Compound, Space group, System, Theory, Formation enthalpy [eV per atom], experimental value
bismuthinite (bismuth sulfide), Pnma, -, r2SCAN+rVV10, -0.5, formation enthalpy -143 kJ/mol
ZrNbCCl, R3m, -, r2SCAN, -0.9, -
LaThN2, R-3m, -, r2SCAN, -1.7, -
Y2Cu2Zn, Immm, -, r2SCAN+rVV10, -0.3, -
beta-rubidium oxalate, -, -, r2SCAN+rVV10, -1.7, -
CuInGeS4, I-4, -, HSE06+D3, -0.5, -
LaCu4AlH, Pm, spin polarisation off, r2SCAN, -0.3, -
Sr3Ca4Co4Ge(PO4)8, P1, -, r2SCAN+U, -2.7, -
Th2Ge, I4/mcm, -, r2SCAN, -0.6, -
Cu7RuV8O32, P1, -, r2SCAN+U+rVV10, -1.6, -
MgZn2Se3, Cc, -, r2SCAN, -1.0, -
Ba2NbF8, Cm, -, r2SCAN, -3.8, -
Ti2TcCo, Fm-3m, -, r2SCAN, -0.5, -
In2BiTe, I41/amd, -, r2SCAN+rVV10, -0.2, -
ordered Cd0.25Zn0.75Te, I-42m, -, r2SCAN, -0.6, -
Sm2(SeO3)3 (samarium selenite), P-1, -, r2SCAN, -2.0, "Sm2(SeO3)3 (phase not stated): formation enthalpy -2827 kJ/mol (298.15 K, calorimetry)"